Calculated properties

formula & symmetry & case & lab value & method & remark & result \\
\hline
zinc-blende CdTe & F-43m & - & band gap 1.45 eV (298 K) & GW (G0W0 from PBE) & - & theoretical minimum vertical band gap 1.445 eV \\
Ta₂Mo₂SeTe₇ & Pm, #6 & - & - & r2SCAN+rVV10 & - & D(E) averaged from about 0.4 eV below to about 0.4 eV above EF 0.419 states/eV per atom \\
Ca2ZrTiO6 & P4/mmm & - & - & LAK & doubtful: it includes the strain energy of another functional's geometry & formation energy per atom -3.4 eV atom⁻¹ \\
MoPt & P4/mmm & - & - & AM05 & - & D(E) averaged from about 0.2 eV below to about 0.2 eV above EF 0.930 states/eV per atom; average Fermi velocity 4.348 10⁵ m/s \\
sodium magnesium fluoride & Pnma, #62 & (001) plane strained biaxially by +1.5% & - & PET-OMat-S+D3(BJ) (machine-learned potential) & - & ΔE vs. the undeformed cell 2.332 meV atom⁻¹; mean biaxial stress (tension positive) 2.121 GPa \\
indium cadmium fluoride In₂CdF₄ & I4/mmm, #139 & - & - & PBEsol & - & CBM effective mass 0.50 m₀ \\
hafnium nitride & Fm-3m, #225 & fixed InN cell & unstrained HfN (Fm-3m): C44 150 GPa (295 K, neutron scattering); unstrained HfN (rock salt, Fm-3m): shear modulus 174 GPa, C12 119 GPa & PBEsol & - & D(E) averaged from about 0.2 eV below to about 0.2 eV above EF 0.337 states/eV per atom; average Fermi velocity 10.12 10⁵ m/s; Voigt–Reuss–Hill shear modulus 128.0 GPa; elastic modulus C12 82.66 GPa; elastic modulus C44 106.0 GPa; speed of sound (shear waves, polycrystal) 3.163 km s⁻¹ \\
niobium pentoxide & Cmmm, #65 & uniaxially strained by +2% along [001] & - & PBEsol & - & longest Nb–X distance (X = first-shell neighbor) 2.208 Å; avg. transverse strain εT -0.139 % \\
ScInMg₂Al₂O₈ & Pm, #6 & 3 GPa & - & PBE & - & volume 11 A^3/atom \\
molybdenum rhenium selenide MoReSe₄ & P-6m2, #187 & - & - & r2SCAN+rVV10 & - & D(E) averaged from about 0.2 eV below to about 0.2 eV above EF 0.544 states/eV per atom \\
BaSrTi2O6 & P4mm & +1.2% uniaxial strain along [100] & - & PBE & without LO-TO splitting & highest-frequency Γ mode without LO–TO splitting 767 cm-1 \\
iron nickel silicide FeNi₃Si₈ & Cmmm, #65 & - & - & PET-OMat-S (machine-learned potential) & - & volume 13 A^3/atom \\
Heusler MnCo₂Ge & - & - & - & PBEsol & - & min. optical phonon freq. at Γ (imag. as negative) 224.1 cm-1 \\
bismuth manganese iron oxide Bi₂MnFeO₆ & R3, #146 & - & - & revPBE & doubtful: it includes the strain energy of another functional's geometry & formation energy per atom -1.2 eV atom⁻¹ \\
SnSeClI & Cm & - & - & PBE+D3(BJ) & - & D(E) averaged from about 0.4 eV below to about 0.4 eV above EF 0.242 states/eV per atom \\
hafnium zirconium tantalum telluride HfZrTa₂Te₈ & P2/m, #10 & uniaxially strained by +2.4% along [010] & - & r2SCAN+D3(BJ) & - & D(E) averaged from about 0.4 eV below to about 0.4 eV above EF 0.431 states/eV per atom; ΔE vs. the undeformed cell 3.576 meV atom⁻¹; uniaxial stress σ (positive in tension) 1.748 GPa \\
Mg₅S₄Se & I-4m2, #119 & - & - & PBE & doubtful: it includes the strain energy of another functional's geometry & formation energy per atom -1.4 eV atom⁻¹ \\
BaCaTi2O6 & Cm & - & - & HSE06 & - & theoretical minimum vertical band gap 3.841 eV \\
Pd₂NiGe₂Si & P-4m2, #115 & - & - & PBEsol & - & cell length a 3.346 Å; unit-cell parameter c 7.745 Å; ρ 8.519 g/cm³; average nearest-neighbor distance 2.491 Å; minimum first-shell distance around Ge 2.554 Å; longest Ge–X distance (X = first-shell neighbor) 2.966 Å \\
Pb₄CdSe₃Te₂ & Cm, #8 & - & - & PET-OMAD-S (machine-learned potential) & - & bulk modulus B 49 GPa \\
MnFePt intermetallic & Cm, #8 & - & - & SCAN & - & D(E) averaged from about 0.4 eV below to about 0.4 eV above EF 0.845 states/eV per atom; largest single-site spin moment (m_max) 3.532 μ_B \\
TaMo3S6Se2 & Imm2 & +1% uniaxial strain along [100] & - & PBE+D3(BJ) & - & cell length a 3.258 Å; lattice parameter b 24.22 Å; unit-cell parameter c 5.570 Å; ρ 6.189 g/cm³; average nearest-neighbor distance 2.430 Å; minimum first-shell distance around S 2.395 Å \\
HfZrRe2Si2 & Amm2 & - & - & PBE & - & longest Zr–X distance (X = first-shell neighbor) 3.009 Å \\
cubic perovskite barium titanate & - & (001) plane strained biaxially by -0.8% & - & MACE-MPA-0 (machine-learned potential) & - & ΔE vs. the undeformed cell 1.654 meV atom⁻¹; mean biaxial stress (tension positive) -2.568 GPa \\